Q: What does rVV10 give for cassiterite (tin dioxide)?
A: The calculated direct gap E$_g$^dir is 0.44 eV.
Experimentally, it has a band gap of 3.6 eV (bulk).

Q: What does RPBE give for orthorhombic calcium chloride (Pnnm)?
A: The calculated direct gap E$_g$^dir is 5.45 eV.
Experimentally, it has a band gap of 10.5 eV (single crystal, XPS and quantum yield).

Task: estimate the mBJ result for cubic strontium hexaboride (SrB$_6$) (Pm$\bar{3}$m) (on the r2SCAN structure).
Answer: calculated direct gap E$_g$^dir 0.17 eV
Experimentally, SrB6 (Pm-3m) has a band gap of 1.0 eV (cubic hexaboride (CaB6 type), 20 K, ARPES).

Q: What does r2SCAN0 give for orthorhombic barium iodide (Pnma)?
A: The calculated direct gap E$_g$^dir is 5.28 eV.

Q: What does G0W0@r2SCAN give for antifluorite potassium sulfide (on the r2SCAN+rVV10 structure)?
A: The calculated direct gap E$_g$^dir is 4.57 eV.

Q: What does HLE17 give for tetragonal Na$_3$WO$_4$Cl (P4/nmm) (on the r2SCAN structure)?
A: The calculated direct gap E$_g$^dir is 5.14 eV.

Q: What does G0W0@HSE06 give for triclinic TlInP$_2$Se$_6$ (P$\bar{1}$) (on the r2SCAN+rVV10 structure)?
A: The calculated direct gap E$_g$^dir is 2.80 eV.

Task: estimate the G0W0@r2SCAN result for chalcopyrite lithium gallium telluride (on the r2SCAN+rVV10 structure).
Answer: calculated direct gap E$_g$^dir 3.04 eV
Experimentally, it has a band gap of 2.41 eV.

Task: estimate the MS2 result for rhombohedral Na$_3$Li(SO$_4$)$_2$·6H$_2$O (R3c).
Answer: calculated direct gap E$_g$^dir 5.58 eV

Task: estimate the LC-ωPBE result for uraninite (uranium dioxide) (on the r2SCAN+U structure).
Answer: calculated direct gap E$_g$^dir 8.58 eV
In experiments on UO2 (Fm-3m), the band gap is 2.1 eV (fluorite (cubic), single crystal, spectroscopic ellipsometry).

Task: estimate the DFT (PBE) result for cubic CsPbCl3 (Pm-3m).
Answer: calculated direct gap E$_g$^dir 2.21 eV

Q: What does an optimally tuned hybrid with spin-orbit coupling give for tetragonal Sr$_3$Cu$_2$Sc$_2$O$_5$S$_2$ (I4/mmm) (on the r2SCAN structure)?
A: The calculated direct gap E$_g$^dir is 3.62 eV.
Experimentally, it has an optical gap of 3.1 eV (polycrystal, direct, bulk sample).

Q: What does DFT-LDA give for tetragonal scheelite BiVO4 (I41/a)?
A: The calculated direct gap E$_g$^dir is 2.10 eV.

Task: estimate the HSE06 hybrid DFT result for monoclinic GeP (C2/m) (on the r2SCAN+rVV10 structure) (remark: it relaxed far from the starting structure).
Answer: calculated direct gap E$_g$^dir 1.34 eV
In the lab, it shows a band gap of 0.9 eV.

Q: What does PBE0 give for orthorhombic indium vanadate (on the r2SCAN structure)?
A: The calculated direct gap E$_g$^dir is 5.47 eV.

Task: estimate the LC-ωPBE result for tetragonal Pb$_2$MnO$_4$ (P$\bar{4}$2$_1$c) (on the r2SCAN+U structure).
Answer: calculated direct gap E$_g$^dir 7.52 eV